Calculated properties

Within r2SCAN, Ca3N4 in C2/m is found to have a largest local moment of 0.19 μ_B, a volume magnetization μ_0M of 0.00 T and an energy of the lowest non-ferromagnetic order relative to the ferromagnetic state of -9 meV per magnetic atom. Within r2SCAN, Sr2Ca2Ni13 in R-3m, #166 (remark: the magnetic order is undecided) is found to have a largest local moment of 0.58 μ_B, a volume magnetization μ_0M of 0.00 T, a Fermi-level spin polarization magnitude of 0.00 % and an energy of the lowest non-ferromagnetic order relative to the ferromagnetic state of 0.0 meV per magnetic atom. Within r2SCAN+rVV10, Cu2ReCl6 in Pnn2 is found to have a largest local moment of 1.72 μ_B, a volume magnetization μ_0M of 0.00 T and an energy of the lowest non-ferromagnetic order relative to the ferromagnetic state of -23.6 meV per magnetic atom. Co24OsPt23 in Cmmm, #65 was studied in r2SCAN, where its largest local moment equals 2.21 μ_B, its volume magnetization μ_0M equals 1.08 T, its Fermi-level spin polarization magnitude equals 51 % and its energy of the lowest non-ferromagnetic order relative to the ferromagnetic state equals 15 meV per magnetic atom. CuV2O4 in Fd-3m, #227 was studied in r2SCAN, where its largest local moment equals 1.30 μ_B, its volume magnetization μ_0M equals 0.49 T and its Fermi-level spin polarization magnitude equals 100 %. Within r2SCAN+U+rVV10, Cu2Ti3O8 in C2/m, #12 is found to have a largest local moment of 0.71 μ_B, a volume magnetization μ_0M of 0.00 T and an energy of the lowest non-ferromagnetic order relative to the ferromagnetic state of -5 meV per magnetic atom. Within r2SCAN+U+rVV10, copper divanadate in Cmcm, #63 is found to have a largest local moment of 0.73 μ_B, a volume magnetization μ_0M of 0.00 T and an energy of the lowest non-ferromagnetic order relative to the ferromagnetic state of -5 meV per magnetic atom. Measurements on Cu2V2O7 (Fdd2) find an ordered moment of 0.93 μB (for Cu, neutron diffraction). CoNi2Pt7 in P2/m, #10 was studied in r2SCAN (remark: the magnetic order is undecided), where its largest local moment equals 2.23 μ_B, its volume magnetization μ_0M equals 0.49 T, its Fermi-level spin polarization magnitude equals 40 % and its energy of the lowest non-ferromagnetic order relative to the ferromagnetic state equals 1 meV per magnetic atom. Within r2SCAN, Fe8Ga in P-3m1, #164 is found to have a largest local moment of 2.81 μ_B, a volume magnetization μ_0M of 2.23 T, a Fermi-level spin polarization magnitude of 23 % and an energy of the lowest non-ferromagnetic order relative to the ferromagnetic state of 52 meV per magnetic atom. Mn4Sb2O9 in P-1, #2 was studied in r2SCAN+U, where its largest local moment equals 4.17 μ_B, its volume magnetization μ_0M equals 0.00 T and its energy of the lowest non-ferromagnetic order relative to the ferromagnetic state equals -33 meV per magnetic atom. Within r2SCAN+rVV10, KBaCrO3I in P4/nmm, #129 is found to have a largest local moment of 1.89 μ_B, a volume magnetization μ_0M of 0.00 T, a Fermi-level spin polarization magnitude of 0.00 % and an energy of the lowest non-ferromagnetic order relative to the ferromagnetic state of -11 meV per magnetic atom. Within r2SCAN, Zr2IrAl3 in P6_3/mmc, #194 is found to have a largest local moment of 0.38 μ_B, a volume magnetization μ_0M of 0.16 T, a Fermi-level spin polarization magnitude of 31 % and an energy of the lowest non-ferromagnetic order relative to the ferromagnetic state of 16 meV per magnetic atom. Within r2SCAN, K3NaFe2O8 in C2/c is found to have a largest local moment of 1.27 μ_B, a volume magnetization μ_0M of 0.00 T and an energy of the lowest non-ferromagnetic order relative to the ferromagnetic state of -4 meV per magnetic atom. Within r2SCAN+rVV10, copper tantalum telluride in P3m1, #156 (remark: the magnetic order is undecided) is found to have a largest local moment of 0.32 μ_B, a volume magnetization μ_0M of 0.03 T, a Fermi-level spin polarization magnitude of 4 % and an energy of the lowest non-ferromagnetic order relative to the ferromagnetic state of 0.0 meV per magnetic atom. Within r2SCAN+rVV10, IrIn16Sb16 in I-43m, #217 (remark: the magnetic order is undecided) is found to have a largest local moment of 0.66 μ_B, a volume magnetization μ_0M of 0.01 T and a Fermi-level spin polarization magnitude of 93 %. Within r2SCAN, Cr2SnF8 in P-1, #2 is found to have a largest local moment of 2.38 μ_B, a volume magnetization μ_0M of 0.00 T and an energy of the lowest non-ferromagnetic order relative to the ferromagnetic state of -9 meV per magnetic atom. ScCoGe in I4/mmm was studied in r2SCAN (remark: the magnetic order is undecided), where its largest local moment equals 1.00 μ_B, its volume magnetization μ_0M equals 0.18 T, its Fermi-level spin polarization magnitude equals 6 % and its energy of the lowest non-ferromagnetic order relative to the ferromagnetic state equals 1 meV per magnetic atom. ZnV3O8 in Iba2, #45 was studied in r2SCAN+U (remark: the magnetic order is undecided), where its largest local moment equals 0.70 μ_B, its volume magnetization μ_0M equals 0.08 T and its energy of the lowest non-ferromagnetic order relative to the ferromagnetic state equals 0.0 meV per magnetic atom. Zn2Mn6Sb16O33 in P1, #1 was studied in r2SCAN+U, where its largest local moment equals 4.21 μ_B, its volume magnetization μ_0M equals 0.00 T and its energy of the lowest non-ferromagnetic order relative to the ferromagnetic state equals -20 meV per magnetic atom. Within r2SCAN, Ba2SrNiNb2O9 in P-3m1, #164 is found to have a largest local moment of 1.67 μ_B, a volume magnetization μ_0M of 0.00 T and an energy of the lowest non-ferromagnetic order relative to the ferromagnetic state of -3 meV per magnetic atom. Within r2SCAN, A15 Zr3Sn is found to have a largest local moment of 0.17 μ_B, a volume magnetization μ_0M of 0.13 T, a Fermi-level spin polarization magnitude of 17 % and an energy of the lowest non-ferromagnetic order relative to the ferromagnetic state of 7 meV per magnetic atom. Within r2SCAN, Ti13B12 in Cmmm, #65 is found to have a largest local moment of 0.92 μ_B, a volume magnetization μ_0M of 0.00 T, a Fermi-level spin polarization magnitude of 0.00 % and an energy of the lowest non-ferromagnetic order relative to the ferromagnetic state of -55 meV per magnetic atom. MoHg7P12N in P6_3, #173 was studied in r2SCAN+rVV10 (remark: the magnetic order is undecided), where its largest local moment equals 1.85 μ_B, its volume magnetization μ_0M equals 0.00 T and its energy of the lowest non-ferromagnetic order relative to the ferromagnetic state equals -4 meV per magnetic atom. Within r2SCAN, Sc16Ge11I in P-4 is found to have a largest local moment of 0.21 μ_B, a volume magnetization μ_0M of 0.06 T, a Fermi-level spin polarization magnitude of 82 % and an energy of the lowest non-ferromagnetic order relative to the ferromagnetic state of 6 meV per magnetic atom. Within r2SCAN, Al3VO6 in P2, #3 is found to have a largest local moment of 1.47 μ_B, a volume magnetization μ_0M of 0.00 T and an energy of the lowest non-ferromagnetic order relative to the ferromagnetic state of -3 meV per magnetic atom. Within r2SCAN, Sr4Ir6O19 in I23, #197 is found to have a largest local moment of 0.51 μ_B, a volume magnetization μ_0M of 0.00 T, a Fermi-level spin polarization magnitude of 0.00 % and an energy of the lowest non-ferromagnetic order relative to the ferromagnetic state of -19 meV per magnetic atom. SrNiSi4O10 in P4/ncc, #130 was studied in HSE06, where its largest local moment equals 1.70 μ_B and its volume magnetization μ_0M equals 0.11 T. AgPbRu2O7 in Imma, #74 was studied in r2SCAN, where its largest local moment equals 1.05 μ_B, its volume magnetization μ_0M equals 0.00 T, its Fermi-level spin polarization magnitude equals 0.00 % and its energy of the lowest non-ferromagnetic order relative to the ferromagnetic state equals -10 meV per magnetic atom. Within r2SCAN, MnNi3Al4 in R-3m, #166 is found to have a largest local moment of 3.30 μ_B, a volume magnetization μ_0M of 0.00 T, a Fermi-level spin polarization magnitude of 0.00 % and an energy of the lowest non-ferromagnetic order relative to the ferromagnetic state of -54 meV per magnetic atom. Ba7Al2Bi in Cmc2_1, #36 was studied in r2SCAN, where its largest local moment equals 0.28 μ_B, its volume magnetization μ_0M equals 0.00 T and its energy of the lowest non-ferromagnetic order relative to the ferromagnetic state equals -8 meV per magnetic atom. Within r2SCAN, CsNb2O4 in Pmmn is found to have a largest local moment of 0.15 μ_B, a volume magnetization μ_0M of 0.00 T and a Fermi-level spin polarization magnitude of 88 %. Lu3TiO6 in Ia-3, #206 was studied in r2SCAN+U (remark: the magnetic order is undecided), where its largest local moment equals 0.73 μ_B, its volume magnetization μ_0M equals 0.09 T and its energy of the lowest non-ferromagnetic order relative to the ferromagnetic state equals 0.0 meV per magnetic atom.